Simulation summary

Zr2ZnIn3 [Cmmm]
functional: r2SCAN
volumetric mass density: 7.85 g/cc
formation energy with respect to competing phases: 3 meV per atom
cohesive energy Ec: 3.73 eV/atom
electronic DOS g(EF): 0.42 per eV per atom

PbMgO3 (10-14) surface [R3c]
functional: r2SCAN
remark: may be polar
surface energy per unit area: 1.41 J/m^2

HfTe [P4/nmm]
functional: rev-vdW-DF2
mean atomic volume: 24.3 Å^3/atom

NaCaNiH6 [F-43m]
functional: r2SCAN
volumetric mass density: 2.54 g/cc
formation energy with respect to competing phases: 19 meV per atom
cohesive energy Ec: 2.80 eV/atom
electronic DOS g(EF): 0.16 per eV per atom

YSc2O4 [Pm]
functional: r2SCAN
mean atomic volume: 11.6 Å^3/atom

CaAg2SnS4 [P-42m]
functional: AFQMC on cohesion (against r2SCAN)
AFQMC correction to E_coh: 0.01 eV/atom

sodalite-type Sr4Al6O12Te
functional: r2SCAN
mean atomic volume: 18.0 Å^3/atom

Mn2AlGe [I4mm]
functional: r2SCAN
rigidity modulus: 60 GPa
elastic modulus: 143 GPa

ScPd2Sn2 [Pmmn]
functional: r2SCAN
E_form: -0.72 eV/atom

LiBaBO3 [P21/c]
functional: r2SCAN
volumetric mass density: 4.46 g/cc
formation energy with respect to competing phases: -43 meV per atom
cohesive energy Ec: 5.89 eV/atom

Cu2VO5 [P21/c]
functional: r2SCAN+U+rVV10
rigidity modulus: 32 GPa
elastic modulus: 81 GPa

CrGeSbO6 [P42nm]
functional: r2SCAN+U
bulk modulus B: 233 GPa

Li2Pd [P6/mmm]
functional: r2SCAN
E_form: -0.34 eV/atom

C2H7NS [Cc]
functional: r2SCAN+rVV10
mean atomic volume: 9.3 Å^3/atom
experiment: volume = 9.54 Å³/atom (193 K, diffraction)

RbUO3 [Pm-3m]
functional: HSE06
calculated band-gap energy: 3.74 eV

ThCo2Sn2 (1 0 0) surface [P4/nmm]
functional: r2SCAN
surface energy per unit area: 1.17 J/m^2

CoC4H2O4·3H2O [Cc]
functional: r2SCAN+rVV10
E_form: -0.87 eV/atom

Sc6FeAs2 [P-62m]
functional: PBEsol
mean atomic volume: 19.0 Å^3/atom

BaGa2SiSe6 [P1]
functional: the Wannier-Mott model (on r2SCAN's masses and permittivity)
remark: by the Wannier-Mott model
calculated exciton binding energy included in the optical gap: 0.19 eV

Bi2TeS2 [R3m]
functional: r2SCAN+rVV10
first-step O2 uptake by mass: 7.9 %

orthorhombic bismuth metasilicate [Cmc21]
functional: an optimally tuned hybrid (PBE-based)
tuned short-range exact-exchange mixing parameter: 28.7 %
position variance ⟨r²⟩ − ⟨r⟩² of the tuning Wannier function: 1.05 Å²

C-type promethium(III) oxide
functional: derived from DFT (r2SCAN)
remark: 4f levels left out
r²SCAN bandgap before the G₀W₀ correction: 4.22 eV

ZnIn2SnP4 (0 0 1) surface [I-4]
functional: r2SCAN
surface energy per unit area: 0.89 J/m^2

Ca2Pt12Si7 (21-31) surface [P-3]
functional: r2SCAN
surface energy per unit area: 1.24 J/m^2

Eu2Mo2O7 pyrochlore
functional: r2SCAN
E_form: -2.68 eV/atom

Th2Cu2Pb [Cmmm]
functional: r2SCAN
rigidity modulus: 31 GPa
elastic modulus: 83 GPa

alpha-aluminum oxide (11-23) surface [R-3c]
functional: r2SCAN
surface energy per unit area: 2.16 J/m^2
experiment: Al2O3 (R-3c): mean surface energy = 1 J/m² (from equilibrium with liquid nickel, sessile drop)

Y2Co5B4 [Fmmm]
functional: r2SCAN
E_form: -0.45 eV/atom

MoIrSi (0 1 2) surface [Pnma]
functional: r2SCAN
WF: 4.63 eV

Ag2NiF4 [Pbam]
functional: r2SCAN
volumetric mass density: 6.48 g/cc
formation energy with respect to competing phases: 1 meV per atom
cohesive energy Ec: 3.63 eV/atom

stannite-type Cu2MnGeTe4
functional: r2SCAN
volumetric mass density: 5.70 g/cc
formation energy with respect to competing phases: 22 meV per atom
cohesive energy Ec: 3.22 eV/atom

SrCa2Sb2 [P-3m1]
functional: AFQMC on cohesion (against r2SCAN+rVV10)
AFQMC correction to E_coh: -0.29 eV/atom